First-principles data

According to DFT-PBE, SnSi$_7$ (P$\bar{4}$3m, no. 215) has a volume of 22.1 Å³/atom.
At the DFT-PBE level, Mn$_2$Pd$_3$Ag$_3$ (I4mm, no. 107) (ε_[001] = +1.5%, uniaxial) shows a volume of 16.1 Å³/atom.
At the Stillinger-Weber (force field) level, Zn3SSeTe (No. 156) (-1.5% equibiaxial strain in (0001)) shows a volume of 23.5 Å³/atom.
At the DFT-PBE level, SiGe (I$\bar{4}$m2, no. 119) shows a volume of 17.2 Å³/atom.
Measurements on Cu3Se2 (P-421m) find a volume of 17.54 Å³/atom (diffraction). At the DFT-PBE level, umangite (Cu$_3$Se$_2$) shows a volume of 17.9 Å³/atom.
In the lab, KNb4O5F (P4/mmm) shows a volume of 13.15 Å³/atom (diffraction). At the DFT-PBEsol level, KNb$_4$O$_5$F (P4/mmm, no. 123) shows a volume of 13.0 Å³/atom.
In experiments on PtBi2 (Pa-3), the volume is 25.09 Å³/atom (diffraction). According to DFT-PBE, PtBi$_2$ (P31m, no. 157) has a volume of 27.1 Å³/atom.
At the SevenNet-0 (machine-learned potential) level, TiTaNbCo$_9$ (Amm2, no. 38) (ε_[100] = -1%, uniaxial) shows a volume of 11.9 Å³/atom.